TaWS4 [P-6m2, #187], Nb-for-Ta substitution (Nb_Ta), 1/4 substitution | optB88-vdW | N(E) within ~0.4 eV of EF: 0.344 states/eV per atom
(110) β-SiC surface, 15.4-Å-thick slab passivated with hydrogen | DFT (r2SCAN) | ionisation energy: 5.28 eV
rock-salt CdO | DFT (PBEsol) (remark: doubtful) | Voigt–Reuss–Hill shear modulus: 47.09 GPa | E_Hill: 127.5 GPa | c11: 210.1 GPa | c12: 113.2 GPa | c44: 46.21 GPa | Poisson's ratio (Voigt–Reuss–Hill average): 0.354
HfZrTiN3 [I4mm, #107] | DFT (PBE) | E_form: -1.73 eV atom⁻¹
γ-TeO2 | WC | calculated VBM–CBM gap: 2.84 eV; vs expt.: TeO2 (amorphous): optical gap = 3.44 eV
CoAlO3 [R-3], (11-20) surface, 4.8 Å film | PBE+U | ionisation energy: 6.17 eV
Ca2CdC3N6 [C2/m, #12] | rev-vdW-DF2 | direction-averaged hole mass mh (harmonic mean): 1.114 mₑ | alloy formation enthalpy from the R-3m parent compounds CaCN2 and CdCN2: 1.693 meV/atom
K2AuSb [Cmcm, #63] | hybrid DFT (HSE06) | calculated VBM–CBM gap: 1.54 eV
SiGe [C2/m], (001) surface, 13.4 Å film, hydrogen-capped | PBE0@PBE | ionisation energy: 5.40 eV
Ni4AuCuSn2 [R-3m, #166], neutral Cu antisite on the Au site (Cu_Au), 32-atom host supercell | DFT (PBE) | N(E) within ~0.4 eV of EF: 0.519 states/eV per atom
PtCoO2 [R-3m], Cu substituting for Co, 25% Cu | DFT (r2SCAN) | N(E) within ~0.4 eV of EF: 0.241 states/eV per atom | spin polarization near EF: -37.88 % | highest spin magnetic moment among all atomic sites: 0.775 μ_B
AlN [F-43m], (110) surface, 13.8 Å film | DFT (r2SCAN) | ionisation energy: 5.79 eV; vs expt.: AlN (P63mc): ionisation energy = 9.5 eV (air-exposed epitaxial film, unchanged after sputter and anneal, synchrotron ARUPS)
(110) alpha-CsCl surface, slab thickness = 5.6 Å | hybrid DFT (HSE06) | calculated VBM–CBM gap: 5.38 eV; vs expt.: bulk CsCl (Pm-3m): band gap = 8.3 eV
(010) TiSiN2O surface [Cc, #9], slab thickness = 11.6 Å | MACE-MPA-0 (machine-learned potential) | surface energy: 1.25 J m⁻²
GaAlAsSb [R3m, #160], Te-for-As substitution (Te_As), 1/7 substitution | PET-OMAD-S (machine-learned potential) | substitution energy: 0.22 eV
(11-20) InAlO3 surface [R3c, #161], slab thickness = 10.3 Å | PBE+D3 | electron affinity (EA): 4.86 eV
Ga2AlInO6 [R3, #146] | DFT (PBEsol) | atomic volume: 10.1 Å3/atom
K2TlBi3S6 [C2/m, #12] | DFT (r2SCAN) | direction-averaged hole mass mh (harmonic mean): 0.530 mₑ | maximum phonon frequency at Γ (simulation cell): 250.6 cm⁻¹ | alloy formation enthalpy from the R-3m parent compounds TlBiS2 and KBiS2: -1.229 meV/atom
(11-20) MgCdZnTe3 surface [P3m1, #156], slab thickness = 6.8 Å | DFT (PBE) | electron affinity (EA): 3.58 eV
Mg2CdZn2O5 [Cm, #8], neutral native Cd interstitial (Cd_i), 30 atoms per supercell, pure elements as reference | DFT (PBEsol) (remark: doubtful: it relaxed to a cell whose proportions differ from the given one's by over 8%) | formation energy E_f: 2.48 eV
skippenite (Bi2Se2Te) [R-3m, #166], free-standing 2D crystal, 3 monolayers | DFT-LDA | ionisation energy: 5.56 eV
GaAl3O6 [R3, #146], neutral Li in an interstitial position (Li_i), 40 atoms per supercell, pure elements as reference | PBE+D3(BJ) (remark: doubtful: it includes the strain energy of another functional's geometry) | formation energy E_f: 1.98 eV
W3Ru3AlSi2 [P-62m, #189] | DFT (PBE) | atomic volume: 14.6 Å3/atom
HfZrGe2S2 [P4mm, #99], Br-for-S substitution (Br_S) (next to 4 Hf and 1 Zr), 1/8 substitution | DFT (r2SCAN) | a-axis length: 3.651 Å | cell length c: 8.033 Å | average distance from the dopant site to its 5 nearest neighbors: 2.837 Å | relative change in volume per atom: 1.807 %
In5NP2As2 [R3m, #160] | PET-OMat-S (machine-learned potential) | atomic volume: 25.5 Å3/atom
(010) Ni3In2Sb2 surface [Cm, #8], slab thickness = 10.2 Å | DFT (r2SCAN) (remark: doubtful: it includes the strain energy of another functional's geometry) | surface energy: 1.07 J m⁻²
LiAg2Cd [Fm-3m, #225] | r2SCAN+D4 | N(E) within ~0.2 eV of EF: 0.288 states/eV per atom | mean Fermi velocity ⟨vF⟩: 12.31 10⁵ m/s
(11-20) InAlSb2 surface [P3m1, #156], slab thickness = 6.7 Å | DFT (PBEsol) | surface energy: 0.48 J m⁻²
SnSiO4 [Cmmm, #65] | DFT (PBEsol) | a-axis length: 6.276 Å | length of lattice vector b: 6.438 Å | cell length c: 2.956 Å | density ρ: 5.861 g/cm^3 | average distance from each atom to its closest neighbor: 1.839 Å | average bond length from Si to its 6 closest atoms: 1.831 Å
SrCu2S2 [I4/mmm, #139], As-for-S substitution (As_S), 1/10 substitution | DFT (PBEsol) | a-axis length: 3.773 Å | cell length c: 12.21 Å | average distance from the dopant site to its 4 nearest neighbors: 2.406 Å | relative change in volume per atom: 1.438 %
Bi2RuFeO6 [R3], neutral Li interstitial, 30-atom cell | DFT (PBE) (remark: not the ground state) | greatest distance moved by any host atom: 0.656 Å
α-AuTi3 [Pm-3m], (111) surface, 9.3 Å film | DFT (PBEsol) | E_vac − EF: 4.34 eV